Calculated properties

Within DFT (PBEsol), the scandium mercury aluminum carbide Sc6HgAlC2 in P4/mmm ((001) biaxial strain, ε = -1.5%) is found to have a volume per atom of 17.5 Å³ per atom. LiMnPO4 (lithium manganese phosphate) in P-42_1m was studied in PBE+U (remark: not the ground state), where its magnetization M equals 0.71 μ_B/atom. the lanthanum yttrium aluminum oxide LaYAl2O6 in R32 (+3.6% strain applied along the [11-20] axis) was studied in DFT (PBEsol) (remark: doubtful: the cells may differ in a second way, such as a distortion that only some of them made, so their differences needn't come from the stated change), where its computed energy gap equals 4.31 eV. ordered Cd0.5Zn0.5Te in R3m (under biaxial strain of +2% in the (0001) plane, other dimensions fixed) was studied in DFT (PBE), where its average nearest-neighbor distance equals 2.756 Å, its minimum first-shell coordination distance d_min of Zn equals 2.693 Å and its maximum distance from Zn to its first-shell neighbors equals 2.781 Å. Within DFT (PBEsol), the strontium hafnium ruthenium oxide Sr2HfRuO6 in I4/m ((001) biaxial strain, ε = -1%) is found to have a length of lattice vector a of 5.566 Å, a lattice constant c of 8.102 Å, a ρ of 7.287 g/cm³, an average nearest-neighbor distance of 2.097 Å, a minimum first-shell coordination distance d_min of Hf of 2.043 Å and a maximum distance from Hf to its first-shell neighbors of 2.067 Å. ordered Ge0.5Si0.5OS in C2 (shear strain of +2.25% between the [010] and [100] directions) was studied in HSE06@PBE, where its computed energy gap equals 3.57 eV. Within HSEsol, a 2D slab of WSSe (remark: doubtful) is found to have an IP of 6.24 eV. Within PBE+D3(BJ), the hafnium platinum sulfide HfPtS4 in C2/m is found to have a volume per atom of 20.1 Å³ per atom. the thulium nickel boride Tm3NiB4 in Immm was studied in DFT (PBE), where its enthalpy of formation equals -0.23 eV per atom. Within SevenNet-0 (machine-learned potential), the copper tin fluoride Cu2SnF6 in P-31m is found to have a volume per atom of 13.3 Å³ per atom. Within GFN1-xTB (tight binding), ordered In0.5Al0.25Ga0.25N in Cm ((100) biaxial strain, ε = -1%) is found to have an E_strain of 1.661 meV atom⁻¹ and a mean in-plane stress (negative in compression) of -1.697 GPa. Ga5AlP3As3 in Cm (+1% strain applied along the [100] axis) was studied in HSE06@PBE, where its computed energy gap equals 1.87 eV. Within DFT (PBEsol), Mo6RuNi in Pm-3 (-4.5% uniaxial strain along [001]) is found to have a DOS within ~0.2 eV of E_F of 1.227 states/eV per atom, an E_strain of 44.01 meV atom⁻¹ and a uniaxial stress σ (positive in tension) of -22.15 GPa. In the lab, CdS (F-43m) shows a volume of 24.81 Å³/atom (diffraction). Within DFT (PBE), hawleyite (cadmium sulfide) is found to have a volume per atom of 26.2 Å³ per atom. Within r²SCAN+rVV10, ordered GeS0.5Se0.5 in P4/mmm (remark: doubtful: it includes the strain energy of another functional's geometry) is found to have an enthalpy of formation of -0.18 eV per atom. Experiment gives GeHfO4 (I41/a) a volume of 10.34 Å³/atom (diffraction). Within DFT (PBE), GeHfO4 in P2_1/c is found to have a volume per atom of 11.2 Å³ per atom. Within PET-OMat-S+D3(BJ) (machine-learned potential), the scandium indium nitride Sc2InN3 in C2/m (50% unlike-species pairs, C2/m ordering) is found to have a volume per atom of 11.7 Å³ per atom. A 2D slab of Hf6S10TeSe (biaxially strained in plane by +2%) was studied in HSE06 hybrid DFT, where its computed energy gap equals 1.65 eV. Within DFT (PBEsol), the tin niobium germanide SnNbGe2 in Pmm2 (remark: without LO-TO splitting) is found to have a highest Γ-point phonon frequency of 283 cm^-1. MoSSe in P-6m2 (30% unlike-species pairs, P-6m2 ordering) was studied in GFN1-xTB (tight binding) (remark: doubtful: it relaxed to a cell whose proportions differ from the given one's by over 8%), where its relative energy taking the P-6m2 atomic ordering with 35% unlike-species pairs as zero equals -5.986 meV atom⁻¹. Ge2ZrNbO6 in Pmm2 was studied in SevenNet-l3i5 (machine-learned potential), where its enthalpy of formation equals -2.00 eV per atom. Within DFT (PBE), ordered Ga1.5Al0.5AsBi in Pm is found to have a volume per atom of 28.4 Å³ per atom. Mg3ZnS4 in P-6m2 was studied in SevenNet-l3i5 (machine-learned potential), where its volume per atom equals 20.8 Å³ per atom. Within DFT (PBE), the magnesium zinc oxide Mg2ZnO3 in Immm ((010) biaxial strain, ε = -1%) is found to have a lowest ω_opt(Γ) (< 0 if imaginary) of 161.2 cm^-1 and an average ε_∞ of 3.782.